Simulation summary

compound  symmetry  case  functional  remark  result  measured
ordered Hf0.75Zr0.25O2  I-42m  -  DFT-LDA  doubtful  orientationally averaged effective hole mass (harmonic average) 1.594 m0  -
cesium potassium nickel fluoride (Cs2KNiF6)  Fm-3m  -  r²SCAN  -  cell length a 8.910 Å; mass per unit volume 4.485 g cm⁻³; average nearest-neighbor distance 2.211 Å  a = 8.93 Å (powder)
C4H6  C2/m  -  r²SCAN  doubtful  orientationally averaged effective hole mass (harmonic average) 1.332 m0  -
Mo-Ni-Ag-Al compound MoNiAg2Al6  Amm2  -  SCAN  -  computed VBM–CBM gap 0.00 eV  -
CaB2Se4  I4/m  -  r²SCAN  -  cell volume per atom 22.0 A^3/atom  -
Cr-Al compound CrAl  Pm-3m  -  OFR2  not the ground state  total magnetic moment per atom 1.35 Bohr magnetons per atom  -
YTiAu6  Pmm2  -  GGA-PBEsol  -  bulk modulus B0 146 GPa  -
Al2SiO5  Cmcm  -  HISS  -  cell volume per atom 9.0 A^3/atom  Al2SiO5 (P-1): volume 9.14 Å³/atom (diffraction)
C10H8BrSb3O2  P21/m  -  HSE06+D3(BJ)  -  computed VBM–CBM gap 0.79 eV  -
Cd5S3SeTe  R3m  -  r²SCAN  -  enthalpy of formation -0.61 eV atom⁻¹  -
Mn2Fe3Al4  P-3m1  -  GGA-PBEsol  -  density of states within about 0.2 eV of the Fermi energy 0.887 states/eV per atom; spin polarization around the Fermi energy -25.24 %; largest atomic spin magnetic moment 1.699 μ_B; GH 70.84 GPa; polycrystalline Young's modulus (Hill) 185.4 GPa; elastic stiffness constant C11 311.2 GPa  -
Sn2SeSO10  C2  -  r²SCAN  -  cell volume per atom 13.8 A^3/atom  -
Ti-Co-Al compound Ti2Co3Al  P4/mmm  (001) plane strained biaxially by -2.25%  TM  doubtful  total magnetic moment per atom 0.34 Bohr magnetons per atom  -
Mg-Sc-Au compound MgScAu  P-62m  -  r²SCAN  -  enthalpy of formation -0.66 eV atom⁻¹  -
CaWO4  I41/a  +2% biaxial strain in the (100) plane  PET-OMat-S (machine-learned potential)  doubtful: this method may have relaxed the cell to another structure than the given one  cell volume per atom 13.3 A^3/atom  unstrained CaWO4 (I41/a): volume 13.03 Å³/atom (diffraction)
palladium nickel selenide (Pd9Ni2Se)  P4/mmm  -  GGA-PBEsol  -  mass per unit volume 11.26 g cm⁻³; average nearest-neighbor distance 2.681 Å; cell length a 3.827 Å; c-axis length 11.63 Å; Se-site bond length averaged over the 12 nearest neighbours 2.776 Å  -
LiNi4Sb2  R-3m  -  HISS  doubtful: it relaxed to a cell whose proportions differ from the given one's by over 8%  cell volume per atom 15.0 A^3/atom  -
silver nickel vanadium sulfide (AgNi2VS4)  P-42m  (001) plane strained biaxially by +2%  MACE-MPA-0 (machine-learned potential)  -  E_strain 3.921 meV per atom; mean in-plane normal stress in the tension-positive convention 1.504 GPa  -
Nb-Co-Al compound Nb3Co2Al3  P-62m  -  HSE  -  total magnetic moment per atom 0.30 Bohr magnetons per atom  -
CrAsSe4  C2/m  uud state  r²SCAN+rVV10  -  largest atomic spin magnetic moment 2.844 μ_B; magnetic energy difference ΔE vs. the FM-start calculation 70.06 meV per Cr atom  -
bismuth trisulfide  P31c  (0001) plane strained biaxially by +1.6%  GGA-PBEsol  -  cell volume per atom 25.5 A^3/atom  unstrained Bi2S3 (Pnma): volume 25.11 Å³/atom (diffraction)
Nb-Cu compound NbCu3  Fm-3m  -  PET-OMAD-S (machine-learned potential)  -  GH 41.52 GPa; polycrystalline Young's modulus (Hill) 114.9 GPa; elastic stiffness constant C11 182.5 GPa; elastic stiffness constant C12 156.5 GPa; elastic stiffness constant C44 85.66 GPa; Poisson's ratio (Voigt–Reuss–Hill average) 0.384  -
ordered In0.8Al0.2P0.8Sb0.2  R3m  -1% [0001] uniaxial strain  GFN1-xTB (tight binding)  -  cell volume per atom 26.3 A^3/atom  -
dimagnesium silicate  P-3m1  -  r²SCANh  -  computed VBM–CBM gap 6.51 eV  Mg2SiO4 (forsterite, Pnma): band gap 7.8 eV
hafnium vanadium fluoride (HfVF6)  Fm-3m  -  r²SCAN  -  total magnetic moment per atom 0.38 Bohr magnetons per atom  -
lutetium silver sulfide (LuAgS2)  I41md  at 1.5 GPa  BLYP+D3  doubtful  cell volume per atom 20.5 A^3/atom  -
Na4SrTe2F2  P4/mmm  at 2 GPa  r²SCAN+D3(BJ)  -  cell length a 4.488 Å; c-axis length 11.46 Å; mass per unit volume 3.401 g cm⁻³; average nearest-neighbor distance 2.558 Å; shortest Sr–neighbor distance in the first coordination shell 3.173 Å; maximum distance from Sr to its first-shell neighbors 3.173 Å  -
Sc-Sn compound Sc2Sn  P4/nmm  -  PET-MAD-S 1.6 (machine-learned potential)  -  cell volume per atom 24.1 A^3/atom  -
thallium nickel aluminum fluoride (TlNiAlF6)  P312  -  WC  -  largest atomic spin magnetic moment 1.696 μ_B  -
Ca-In compound CaIn  Pm-3m  in the CaLi lattice  HSE  -  density of states within about 0.2 eV of the Fermi energy 0.421 states/eV per atom; average Fermi velocity 11.01 10⁵ m/s; GH 17.12 GPa; polycrystalline Young's modulus (Hill) 39.90 GPa; elastic stiffness constant C11 33.45 GPa; elastic stiffness constant C12 13.06 GPa  -
LiNbO2  P63/mmc  -3% uniaxial strain along [1-100]  mTASK  -  orientationally averaged effective hole mass (harmonic average) 0.685 m0  -
VAu5Ag2  I4/mmm  -  GGA-PBEsol  without LO-TO splitting  maximum zone-center phonon frequency (no LO-TO splitting) 191 1/cm  -